Calculated properties

DFT-PBE gives the (1 0 0) C38-type AlMnGe surface (d<sub>slab</sub> = 7.7 Å) a magnetization M of 0.79 μB per atom.
DFT-PBEsol gives the (1 0 0) GaMnGe surface (P4/nmm, no. 129) (d<sub>slab</sub> = 3.9 Å) a magnetization M of 1.09 μB per atom.
revPBE gives L12 Pt<sub>3</sub>V a magnetization M of 0.32 μB per atom. Measurements on Pt3V (Pm-3m) find a saturation moment per atom of 0.025 μB (4.2 K, high-field magnetization to 150 kOe).
DFT-PBEsol predicts that the (11-20) AlAgCo surface (P3m1, no. 156) (d<sub>slab</sub> = 7.0 Å) has a magnetization M of 0.48 μB per atom.
optB88-vdW predicts that VSnSe4 (P2/m) has a magnetization M of 0.12 μB per atom.
DFT-PBEsol gives the (001) surface of CrGeTe2 (Pnnm) (6.1 Å film) a magnetization M of 1.01 μB per atom.
DFT-PBE predicts that AuCo<sub>3</sub> (Pm-3m, no. 221) has a magnetization M of 1.31 μB per atom.
DFT (LDA) predicts that the (1 0 0) CoFe<sub>3</sub> surface (Pmma, no. 51) (d<sub>slab</sub> = 5.9 Å) has a magnetization M of 2.40 μB per atom.
SCAN predicts that ordered Co<sub>3</sub>NiSi<sub>1.5</sub>Ge<sub>0.5</sub> (Pm, no. 6) has a magnetization M of 0.38 μB per atom.
WC gives the (0 1 0) TiRuO<sub>4</sub> surface (Cmmm, no. 65) (d<sub>slab</sub> = 13.3 Å) a magnetization M of 0.16 μB per atom.
DFT (LDA) predicts that AlB2-type CrB2 (P6/mmm) has a magnetization M of 0.23 μB per atom.
DFT-HSE06 gives MnNa<sub>4</sub>K<sub>2</sub>Cl<sub>8</sub> (I4/mmm, no. 139) a magnetization M of 0.33 μB per atom.
DFT-PBEsol predicts that a (110) film of PdNi3 (about 8 Å thick ({111} on the underlying cubic axes), with Au for the outermost Pd) has a magnetization M of 0.54 μB per atom.
DFT-PBEsol predicts that TiInAs<sub>2</sub> (P3m1, no. 156) has a magnetization M of 0.20 μB per atom.
DFT-r2SCAN predicts that the (0 0 1) FeNi surface (C2/m, no. 12) (d<sub>slab</sub> = 4.3 Å) has a magnetization M of 1.87 μB per atom.
DFT-PBE predicts that the (010) surface of TiVO4 (Cmmm) (13.1 Å film) has a magnetization M of 0.17 μB per atom.
DFT (LDA) predicts that HfFeGe (P-62m) (remark: doubtful) has a magnetization M of 0.07 μB per atom.
DFT (LDA) gives Ti<sub>2</sub>EuBaO<sub>6</sub> (I-42m, no. 121) a magnetization M of 0.68 μB per atom.
DFT-r2SCAN predicts that the (0001) surface of hcp Ni (P63/mmc) (12.1 Å film) (remark: doubtful: the cells may be in different spin or electronic states, so their differences needn't come from the stated change) has a magnetization M of 0.69 μB per atom.
rev-vdW-DF2 predicts that the (1 1 0) Al<sub>2</sub>CuCo surface (P4/mmm, no. 123) (d<sub>slab</sub> = 8.0 Å) has a magnetization M of 0.03 μB per atom.
DFT-PBEsol predicts that the (0001) Sn<sub>2</sub>Cr surface (P6<sub>4</sub>22, no. 181) (d<sub>slab</sub> = 12.4 Å) has a magnetization M of 1.01 μB per atom.
DFT-PBEsol gives the (1 1 0) L10 NiPd surface (d<sub>slab</sub> = 7.5 Å) a magnetization M of 0.55 μB per atom.
vdW-DF-C09 gives awaruite (FeNi<sub>3</sub>) a magnetization M of 1.17 μB per atom. Experiment gives it a saturation moment per atom of 1.2 μB (Cu3Au type, ordered, approximate).
DFT (LDA) gives the (0 1 0) MnCrAs<sub>2</sub> surface (Pmc2<sub>1</sub>, no. 26) (d<sub>slab</sub> = 6.1 Å) a magnetization M of 1.25 μB per atom.
DFT-PBEsol gives the (11-20) NiAs-type CrSb surface (d<sub>slab</sub> = 7.9 Å) a magnetization M of 1.44 μB per atom.
DFT (LDA) predicts that a two-dimensional structure of MnOF (Pnma, no. 62) (layer number N = 1) has a magnetization M of 1.33 μB per atom.
DFT-PBEsol gives MgCd2ZnCo2O6 (Cm) a magnetization M of 0.51 μB per atom.
DFT-r2SCAN gives MnMgGe (P4/nmm, no. 129) a magnetization M of 0.87 μB per atom.
DFT (LDA) gives Fe2AlGaF10 (C2/m) a magnetization M of 0.57 μB per atom.
DFT-PBEsol gives a slab cut parallel to the (100) plane of GaMnNi<sub>2</sub> (approximately 8 Å in thickness, {110}-oriented in the parent tetragonal frame, tungsten in place of the outermost manganese) a magnetization M of 0.38 μB per atom.
RPBE predicts that CrTiN<sub>2</sub> (P-6, no. 174) has a magnetization M of 0.05 μB per atom.
DFT-PBEsol predicts that the (11-20) CoRh surface (P-6m2, no. 187) (d<sub>slab</sub> = 8.0 Å) has a magnetization M of 1.34 μB per atom.